Q: What does rev-vdW-DF2 give for TaSbCl (space group P3m1)?
A: The density of states within about 0.2 eV of the Fermi level is 0.436 states/eV per atom and the mean Fermi velocity is 5.225 10⁵ m/s.

Q: What does DFT-PBEsol give for Ba<sub>3</sub>In<sub>2</sub>O<sub>6</sub> (space group I4/mmm) (remark: doubtful)?
A: The lattice constant c is 21.42 Å.
Measurements on it find a = 4.192, c = 21.689 Å (diffraction).

Task: estimate the DFT-r2SCAN result for TlCl (space group Fm-3m).
Answer: shear modulus (Hill average) 6.74 GPa, Young's modulus (Hill average) 18.37 GPa, elastic constant C11 47.78 GPa, elastic constant C12 9.29 GPa and elastic constant C44 2.73 GPa
Experimentally, TlCl (Pm-3m) has a shear modulus of 9 GPa and a Young's modulus of 25 GPa.

Task: estimate the DFT-PBEsol result for NbWMo<sub>2</sub> (space group Fm-3m).
Answer: lattice constant a 6.332 Å, density 12.26 g/cm³ and mean distance to the nearest neighbour 2.742 Å

Q: What does PBE+D3(BJ) give for VZrS<sub>2</sub>Se<sub>2</sub> (space group P3m1) (cell parameters taken from HfZrS<sub>2</sub>Se<sub>2</sub>)?
A: The computed band gap is 0.00 eV.

Task: estimate the DFT-r2SCAN result for Rh (space group Fm-3m).
Answer: bulk modulus 275 GPa
In the lab, Rh (Fm-3m) shows a bulk modulus of 271 GPa (fcc).

Task: estimate the DFT-PBE result for PdNiGe<sub>2</sub> (space group Pmn2<sub>1</sub>) (+3.6% (001) biaxial strain).
Answer: longest distance from Pd to its first shell of neighbours 3.062 Å and strain normal to the (001) plane -4.212 %

Q: What does DFT-PBEsol give for AlAsO<sub>4</sub> (space group P-42<sub>1</sub>m)?
A: The volume is 9.2 Å³/atom.
Measurements on AlAsO4 (P3121) find a volume of 13.63 Å³/atom (293 K, diffraction).

Task: estimate the DFT-PBEsol result for cubic SrTiO<sub>3</sub> (space group Pm-3m) (external pressure of 4 GPa) (remark: without LO-TO splitting).
Answer: highest zone-center phonon 557 cm-1
Experiment gives SrTiO3 (cubic perovskite, Pm-3m) at ambient pressure a highest zone-centre phonon of 544 cm⁻¹ (single crystal, 300 K, infrared ellipsometry).

Task: estimate the DFT-r2SCAN result for Co<sub>3</sub>As<sub>4</sub>O<sub>6</sub>F<sub>6</sub> (space group I-43m).
Answer: largest spin moment on one atom 2.730 μB

Task: estimate the DFT-PBE result for Bi<sub>2</sub>RuFeO<sub>6</sub> (space group R3).
Answer: magnetic moment 0.48 μB/atom

Task: estimate the revPBE result for ordered Sc<sub>0.5</sub>In<sub>0.5</sub>N (space group R-3m) (uniaxial strain ∥ [0001]: -1.5%) (remark: doubtful: it includes the strain energy of another functional's geometry).
Answer: energy relative to the unstrained cell 8.984 meV/atom

Q: What does WC give for Ca<sub>6</sub>O<sub>4</sub>SeS (space group P-3m1)?
A: The computed band gap is 1.00 eV.

Q: What does GW (G0W0@PBE) give for Be<sub>2</sub>YN<sub>2</sub>Cl (space group P-6m2)?
A: The computed smallest direct gap is 3.266 eV.

Task: estimate the PET-OMat-S (machine-learned potential) result for MgYAuPb (space group F-43m).
Answer: lowest optical phonon at the zone centre (negative if imaginary) 56.38 cm⁻¹

Task: estimate the PBE+D4 result for NaLi<sub>2</sub>F<sub>3</sub> (space group P2<sub>1</sub>/m).
Answer: electron effective mass 0.74 m_e

Q: What does optB88-vdW give for γ''-FeN (uniaxially strained by +1.6% along [110], zero transverse strain) (remark: without LO-TO splitting)?
A: The highest zone-center phonon is 629 cm-1.

Task: estimate the DFT-PBE result for ordered In<sub>0.5</sub>Al<sub>0.5</sub>N (space group P3m1).
Answer: volume 13.3 Å³/atom

Task: estimate the PET-OMAD-S (machine-learned potential) result for Ba<sub>2</sub>ZrHfO<sub>6</sub> (space group P4/mmm) (external pressure of 8 GPa).
Answer: volume 13.8 Å³/atom

Q: What does RPBE+D3 give for GeCO4 (space group P21) (remark: doubtful: it includes the strain energy of another functional's geometry)?
A: The formation energy is -1.11 eV/atom.

Q: What does DFT-PBE give for Cr2HfTiN4 (space group P2/m) (+1.2% shear strain between [100] and [010])?
A: The mean distance to the nearest neighbour is 2.108 Å, the shortest distance from Hf to its first shell of neighbours is 2.181 Å and the longest distance from Hf to its first shell of neighbours is 2.193 Å.

Q: What does PET-OMat-S (machine-learned potential) give for Cu<sub>4</sub>VO<sub>4</sub> (space group I-4)?
A: The volume is 11.7 Å³/atom.

Task: estimate the r2SCANh result for Li<sub>4</sub>TaBiV<sub>2</sub>O<sub>12</sub> (space group R3) (+2.4% (0001) biaxial strain, out-of-plane dimension fixed) (remark: doubtful: it includes the strain energy of another functional's geometry).
Answer: energy relative to the unstrained cell 11.11 meV/atom

Task: estimate the DFT-r2SCAN result for SiS2 (space group C2).
Answer: volume 25.9 Å³/atom
As measured, SiS2 (I-42d) has a volume of 21.34 Å³/atom (diffraction).